Within PBE, ordered CdS0.75Te0.25 in Amm2, #38 (+1% (010) biaxial strain) is found to have an energy relative to the unstrained cell of 1.068 meV/atom and a mean in-plane stress, positive in tension of 0.748 GPa.
Sc2AlGaP4 in P4/mmm, #123 was studied in PBE, where its volume equals 18 Å³/atom.
hexagonal-diamond germanium (+1.2% (0001) biaxial strain) was studied in GFN1-xTB (tight binding) (remark: without LO-TO splitting), where its top optical phonon equals 227 cm-1. In experiments on unstrained Ge (4-layer polytype, P63/mmc), the highest zone-centre phonon is 299 cm⁻¹ (powder, Raman).
Within rev-vdW-DF2, 2H-WTe2 in P63/mmc is found to have a bulk modulus of 39 GPa.
Within PBE, CdNiCl4 in I-4, #82 is found to have a density of states within about 0.2 eV of the Fermi level of 0.891 states/eV per atom, a spin polarisation near the Fermi level of -100 % and a largest spin moment on one atom of 1.455 μB.
Within PBE, Cu2Ag4GaSi in R-3m, #166 is found to have a volume of 16 Å³/atom.
CuGaCl4 in Cmmm, #65 (at 8 gigapascals) was studied in MS2 (remark: doubtful), where its hole mass (harmonic mean over directions) equals 2.107 m_e.
Ti5NbC3N3 in Cm (-2.4% uniaxial strain along [100]) was studied in rev-vdW-DF2, where its density of states within about 0.4 eV of the Fermi level equals 0.338 states/eV per atom.
wurtzite GaSb in P63mc was studied in LDA (remark: without LO-TO splitting), where its top optical phonon equals 229 cm-1. Measurements on GaSb (zinc blende, F-43m) find a highest zone-centre phonon of 225.6 cm⁻¹ (Raman scattering).
MgB2C2 in Pnnm, #58 was studied in PBEsol, where its energy of formation equals -0.2 eV/atom.
Within PBE+D3(BJ), PbSiCl6 in C2, #5 (under uniaxial strain of +2.4% in the [100] direction, other dimensions fixed) is found to have a mean distance to the nearest neighbour of 2.315 Å, a shortest distance from Cl to its first shell of neighbours of 2.215 Å and a longest distance from Cl to its first shell of neighbours of 2.254 Å.
Within PBEsol, W3MoO12 in I4mm (-2.4% biaxial strain in the (001) plane) is found to have a volume of 14 Å³/atom.